Calculated properties

Task: estimate the GGA-PBEsol result for germanium substituting for oxygen (Ge_O) (site 8 of 8) in SiO2 (C2/m) (site fraction 1/24).
Answer: computed widest gap in the density of states around EF 2.668 eV and computed energy gap between occupied and unoccupied states 2.668 eV
When undoped SiO2 (amorphous, fused silica) is measured, the band gap is 8.9 eV.

Task: estimate the GGA-PBEsol result for neutral barium on the strontium site (Ba_Sr) in BaSrBiAt (R3m) (periodic cell with 28 atoms).
Answer: computed widest gap in the density of states around EF 0.860 eV and computed energy gap between occupied and unoccupied states 0.860 eV

Q: What does GW (G₀W₀@HSE06) give for bismuth substituting for arsenic (Bi_As) in cubic BAs (F-43m) (site fraction 1/27)?
A: The computed widest gap in the density of states around EF is 1.835 eV and the computed energy gap between occupied and unoccupied states is 1.835 eV.
As measured, undoped BAs (cubic (zinc blende), F-43m) has a band gap of 1.82 eV (single crystal, 300 K, UV-visible absorption).

Task: estimate the GW (G₀W₀@r2SCAN) result for InGaN2 (Pm).
Answer: computed widest gap in the density of states around EF 0.936 eV and computed energy gap between occupied and unoccupied states 0.936 eV
Measurements on In0.5Ga0.5N (alloy, wurtzite, P63mc) find a band gap of 1.75 eV (film, 295 K, optical absorption).

Q: What does LDA give for aluminum substituting for germanium (Al_Ge) in Sc2GeTe4 (C2/m) (site fraction 1/5)?
A: The computed widest gap in the density of states around EF is 0.309 eV and the computed energy gap between occupied and unoccupied states is 0.000 eV.

Q: What does evGW0@r2SCAN give for boron substituting for nitrogen (B_N) in SiN2 (Pa-3) (site fraction 1/16)?
A: The computed widest gap in the density of states around EF is 3.249 eV and the computed energy gap between occupied and unoccupied states is 1.320 eV.

Task: estimate the DSH result for sodium substituting for strontium (Na_Sr) in SrBi2O4 (C2/m) (site fraction 1/4) (remark: doubtful).
Answer: computed widest gap in the density of states around EF 2.461 eV

Q: What does GGA-PBEsol give for CdHg2ZnS4 (R3m)?
A: The computed widest gap in the density of states around EF is 0.210 eV and the computed energy gap between occupied and unoccupied states is 0.210 eV.

Q: What does HSE give for In substituting for Cd (site 1 of 2) in Cd2HgTe3 (Pmn21) (1 in 8)?
A: The computed widest gap in the density of states around EF is 0.459 eV and the computed energy gap between occupied and unoccupied states is 0.000 eV.

Q: What does HSE give for a neutral missing phosphorus atom (v_P) in a sheet of AuPS2 (periodic cell with 32 atoms)?
A: The computed widest gap in the density of states around EF is 1.314 eV, the computed energy gap between occupied and unoccupied states is 0.794 eV, the total magnetic moment per cell is 1 μB and the maximum local spin moment is 0.255 μB.

Task: estimate the HSE result for tin substituting for scandium (Sn_Sc) (site 1 of 2) in ScGaO3 (R3) (site fraction 1/8).
Answer: computed widest gap in the density of states around EF 3.264 eV, computed energy gap between occupied and unoccupied states 1.173 eV, total magnetic moment per cell 1 μB and maximum local spin moment 0.187 μB

Q: What does r2SCANh give for N substituting for O (site 2 of 8) in HfTi2VO8 (Cm) (1 in 32)?
A: The computed widest gap in the density of states around EF is 0.389 eV, the computed energy gap between occupied and unoccupied states is 0.000 eV, the total magnetic moment per cell is 3 μB and the maximum local spin moment is 0.775 μB.

Q: What does HSE give for antimony substituting for tellurium (Sb_Te) (site 3 of 6) in MgCd2Zn3Te6 (Pm) (site fraction 1/12)?
A: The computed widest gap in the density of states around EF is 1.465 eV and the computed energy gap between occupied and unoccupied states is 0.000 eV.

Task: estimate the r2SCAN+SOC result for antimony substituting for cadmium (Sb_Cd) in CdZnO2 (Cmmm) (site fraction 1/8).
Answer: computed widest gap in the density of states around EF 1.196 eV and computed energy gap between occupied and unoccupied states 0.000 eV

Task: estimate the HSE result for a neutral S-on-Se antisite (site 6 of 7) in MgCd7SSe7 (P3m1) (48-atom cell).
Answer: computed widest gap in the density of states around EF 1.664 eV and computed energy gap between occupied and unoccupied states 1.664 eV

Q: What does HSE give for Rb2CaThSe4 (P2/m)?
A: The computed widest gap in the density of states around EF is 2.793 eV and the computed energy gap between occupied and unoccupied states is 2.793 eV.

Task: estimate the HSE result for cadmium substituting for thallium (Cd_Tl) in a sheet of CaTlI3 (site fraction 1/6).
Answer: computed widest gap in the density of states around EF 1.703 eV, computed energy gap between occupied and unoccupied states 1.277 eV, total magnetic moment per cell 1 μB and maximum local spin moment 0.433 μB

Task: estimate the CAM-B3LYP result for arsenic substituting for sulfur (As_S) (site 2 of 3) in Ba2Sn3S8 (C2/m) (site fraction 1/16).
Answer: computed widest gap in the density of states around EF 3.879 eV, computed energy gap between occupied and unoccupied states 3.879 eV, total magnetic moment per cell 1 μB and maximum local spin moment 0.419 μB

Q: What does r2SCANh give for strontium substituting for magnesium (Sr_Mg) in MgAl2O4 spinel (Fd-3m) (site fraction 1/8)?
A: The computed widest gap in the density of states around EF is 6.536 eV and the computed energy gap between occupied and unoccupied states is 6.536 eV.

Task: estimate the HSE result for antimony substituting for sulfur (Sb_S) (site 2 of 3) in Bi3PS3 (P21/m) (site fraction 1/12) (remark: doubtful: the cells may differ in a second way, such as a distortion that only some of them made, so their differences needn't come from the stated change).
Answer: computed widest gap in the density of states around EF 0.851 eV

Q: What does HSE give for MoSeTe (Imm2)?
A: The computed widest gap in the density of states around EF is 1.205 eV and the computed energy gap between occupied and unoccupied states is 1.205 eV.

Q: What does GGA-PBEsol give for a neutral missing mercury atom (v_Hg) (site 2 of 3) in CrHg5O6 (C2/c) (periodic cell with 24 atoms)?
A: The computed widest gap in the density of states around EF is 0.827 eV and the computed energy gap between occupied and unoccupied states is 0.827 eV.

Task: estimate the r2SCAN+D3(BJ) result for Zn5S3Te2 (R3m).
Answer: computed widest gap in the density of states around EF 0.724 eV and computed energy gap between occupied and unoccupied states 0.724 eV

Q: What does DD-r2SCANH give for sulfur substituting for chlorine (S_Cl) in RbNbCl6 (R-3m) (site fraction 1/24) (remark: doubtful)?
A: The computed widest gap in the density of states around EF is 2.865 eV.

Task: estimate the r2SCAN+D3(BJ) result for MgMoO4 (C2/c).
Answer: computed widest gap in the density of states around EF 3.393 eV and computed energy gap between occupied and unoccupied states 3.393 eV
In the lab, MgMoO4 (C2/m) shows an optical gap of 4.97 eV (the energy at which the edge's Urbach tails converge, from 100 to 500 K, by optical absorption, on a single crystal).

Q: What does r²SCAN give for In5AlSb6 (P3m1)?
A: The computed widest gap in the density of states around EF is 0.270 eV and the computed energy gap between occupied and unoccupied states is 0.270 eV.

Task: estimate the HSE06+D3(BJ) result for ZnN2F2 (C2/m).
Answer: computed widest gap in the density of states around EF 7.282 eV and computed energy gap between occupied and unoccupied states 7.282 eV

Q: What does optB88-vdW give for KCr3S5 (C2/m) (remark: not the ground state)?
A: The computed widest gap in the density of states around EF is 0.458 eV and the computed energy gap between occupied and unoccupied states is 0.458 eV.

Task: estimate the TASK result for RbCN5O2 (P1).
Answer: computed widest gap in the density of states around EF 3.537 eV and computed energy gap between occupied and unoccupied states 3.537 eV

Task: estimate the HSE result for In2Ga2PAs3 (C2).
Answer: computed widest gap in the density of states around EF 1.044 eV and computed energy gap between occupied and unoccupied states 1.044 eV

Q: What does GAM give for neutral magnesium on the indium site (Mg_In) (site 2 of 2) in MgIn2SnO6 (R3) (periodic cell with 40 atoms)?
A: The computed widest gap in the density of states around EF is 1.862 eV and the computed energy gap between occupied and unoccupied states is 0.000 eV.

Task: estimate the PBE0-1/3 result for Sn substituting for Pb in SrCaPb (Pnma) (1 in 8).
Answer: computed widest gap in the density of states around EF 1.552 eV and computed energy gap between occupied and unoccupied states 1.552 eV